formula & space group & case & functional & remark & result & expt. \\
\hline
Ge$_{2}$Si$_{4}$C & Cm & - & LDA & - & density of states within about 0.4 eV of the Fermi level 0.071 states/eV per atom & - \\
B$_{6}$N$_{5}$As & Cm & pressurized to 8 GPa & r2SCAN & - & lattice constant a 10.01 Å; lattice constant b 2.665 Å; lattice constant c 6.468 Å; density 4.206 g/cm³; mean distance to the nearest neighbour 1.595 Å; shortest distance from As to its first shell of neighbours 1.847 Å & - \\
α-MnSO$_{4}$ & - & +0.75% (100) biaxial strain & LDA & - & net moment 0.83 μB/atom & - \\
AlBN2 & Pmm2 & at 4 GPa & rev-vdW-DF2 & - & volume 10.7 Å³/atom & - \\
HfSnGe$_{2}$O$_{8}$ & Cmm2 & +2.4% biaxial strain parallel to (010), zero out-of-plane strain & LDA & - & hole mass (harmonic mean over directions) 1.690 m_e & - \\
MgCu$_{4}$S$_{5}$ & I$\bar{4}$ & - & PBEsol & - & energy of formation -0.41 eV/atom & - \\
YLuTa$_{2}$O$_{8}$ & P2 & +2.4% (010) biaxial strain & MACE-MPA-0+D3(BJ) (machine-learned potential) & - & volume 12.3 Å³/atom & - \\
RuCo4Si10 & I4/mmm & - & PBE & - & volume 13.3 Å³/atom & - \\
TiO$_{2}$-II & Pbcn & uniaxial strain ∥ [001]: +1% & r2SCAN & - & lowest optical phonon at the zone centre (negative if imaginary) 144.4 cm⁻¹ & - \\
Ba$_{4}$Co$_{6}$WO$_{16}$ & I$\bar{4}$m2 & - & r2SCAN & - & net moment 0.52 μB/atom & - \\
TaC & P6$_{3}$/mmc & - & PBE & - & density of states within about 0.2 eV of the Fermi level 0.430 states/eV per atom; mean Fermi velocity 6.234 10⁵ m/s & - \\
body-centered cubic Ni & - & - & LDA & - & density of states within about 0.2 eV of the Fermi level 1.875 states/eV per atom; mean Fermi velocity 2.377 10⁵ m/s; spin polarisation near the Fermi level -69.15 %; largest spin moment on one atom 0.586 μB & Ni (Fm-3m): ordered moment 0.6 μB (for Ni, reduced to saturation at 0 K) \\
cuprite Cu$_{2}$O & - & +2.4% biaxial strain parallel to (001), zero out-of-plane strain & r2SCAN & doubtful & energy relative to the unstrained cell 10.89 meV/atom & - \\
FeSe & P4/nmm & - & rev-vdW-DF2 & doubtful & density of states within about 0.2 eV of the Fermi level 0.752 states/eV per atom; mean Fermi velocity 2.487 10⁵ m/s; Drude plasma energy (mean over directions) 2.806 eV; Drude plasma energy (in the basal plane) 3.394 eV; Drude plasma energy (along c) 0.759 eV; resistivity times mean free path, ρλ (mean over directions) 17.66 10⁻¹⁶ Ω m² & FeSe (P4/nmm): plasma energy 1.36 eV (film, in the basal plane, 300 K, infrared conductivity), plasma energy 1.36 eV (roughly, in the basal plane, from two Drude terms together, at 8 and 300 K, by infrared and optical reflectance, on a film) \\
HfTiO$_{4}$ & Pmn2$_{1}$ & -3.6% biaxial strain parallel to (010), zero out-of-plane strain & PBEsol & doubtful & energy relative to the unstrained cell 22.88 meV/atom & - \\
wurtzite GaAs & P6$_{3}$mc & pressurized to 1 GPa & SevenNet-l3i5 (machine-learned potential) & - & lowest optical phonon at the zone centre (negative if imaginary) 61.71 cm⁻¹ & - \\
Ag$_{3}$InGa$_{2}$C$_{3}$ & P$\bar{6}$2m & - & PET-MAD-S 1.6 (machine-learned potential) & - & shear modulus (Hill average) 49.80 GPa; Young's modulus (Hill average) 129.3 GPa; elastic constant C11 207.6 GPa; elastic constant C12 80.83 GPa; elastic constant C13 33.58 GPa; elastic constant C33 252.2 GPa & - \\
LiH & Fm$\bar{3}$m & uniaxial strain ∥ [111]: -1% & GW (G0W0 from PBEsol) & - & calculated band gap 4.71 eV & - \\
MgZrN$_{2}$ & R$\bar{3}$m & - & PBEsol & - & density 5.268 g/cm³; mean distance to the nearest neighbour 2.229 Å; lattice constant a 3.200 Å; lattice constant c 15.31 Å; mean distance from the Zr site to its 6 nearest neighbours 2.212 Å & - \\
Ir$_{2}$Au$_{2}$Ga$_{3}$Si$_{3}$ & Pm & fixed Ir$_{2}$Au$_{2}$Ga$_{3}$Al$_{3}$ cell & r2SCAN & - & density of states within about 0.2 eV of the Fermi level 0.301 states/eV per atom & - \\
HfZrS$_{4}$ & - & ultrathin sheet, under an in-plane biaxial strain of +3% & PBE0@PBE & - & electron affinity 4.25 eV & - \\
ZrNb$_{2}$MoN$_{4}$ & P2/m & fixed TiNb$_{2}$MoN$_{4}$ cell & PBEsol & - & calculated band gap 0.00 eV & - \\
GaAlAsBi & I2$_{1}$2$_{1}$2$_{1}$ & - & LDA & - & shear modulus (Hill average) 33.61 GPa; Young's modulus (Hill average) 84.48 GPa; Poisson's ratio (Hill average) 0.257; longitudinal speed of sound in a polycrystal 4.120 km/s; transverse speed of sound in a polycrystal 2.357 km/s; elastic Debye temperature 262.8 K & - \\
cubic BaZrO3 & Pm-3m & started as R3m & rigid-ion Morse (force field) & - & Poisson's ratio (Hill average) 0.258; longitudinal speed of sound in a polycrystal 7.170 km/s; transverse speed of sound in a polycrystal 4.096 km/s; elastic Debye temperature 552.2 K & Poisson's ratio 0.31, Debye temperature 544 K (from elastic constants, ultrasonic pulse echo) \\
In$_{2}$Ga$_{3}$P$_{4}$As & Imm2 & +1.6% biaxial strain parallel to (010), zero out-of-plane strain & PBE & - & mean distance to the nearest neighbour 2.487 Å; shortest distance from In to its first shell of neighbours 2.569 Å; longest distance from In to its first shell of neighbours 2.586 Å & - \\
Pt4GeSi3 & Cmc21 & - & TPSS & doubtful: it includes the strain energy of another functional's geometry & energy of formation -0.59 eV/atom & - \\
beta-FeB & Pnma & +1.6% biaxial strain in the (001) plane, other dimensions held & BLYP & - & density of states within about 0.2 eV of the Fermi level 0.834 states/eV per atom; spin polarisation near the Fermi level -73.43 %; largest spin moment on one atom 1.216 μB & unstrained FeB (Pnma): ordered moment 1.1 μB (for Fe, 4 K, magnetisation) \\
Co$_{5}$Pd$_{3}$ & Pm & +0.5% (100) biaxial strain & PBEsol & - & lattice constant a 4.483 Å; lattice constant b 2.614 Å; lattice constant c 8.342 Å; density 10.43 g/cm³; mean distance to the nearest neighbour 2.470 Å; shortest distance from Pd to its first shell of neighbours 2.533 Å & - \\
GeSiO4 & Cmmm & -2% biaxial strain in the (100) plane & PET-MAD-S 1.6+D3(BJ) (machine-learned potential) & - & volume 8.2 Å³/atom & - \\
V$_{2}$Ni & Fm$\bar{3}$m & pressurized to 3 GPa & PBE & - & density of states within about 0.2 eV of the Fermi level 1.883 states/eV per atom; mean Fermi velocity 2.369 10⁵ m/s & - \\
KNaTaNbO$_{6}$ & Pmmm & -0.8% (100) biaxial strain & PBEsol & - & volume 12.3 Å³/atom & - \\
2H-SiC & P63mc & - & GW (G0W0 from PBE) & - & calculated band gap 3.16 eV & band gap 3.3 eV (2H, indirect) \\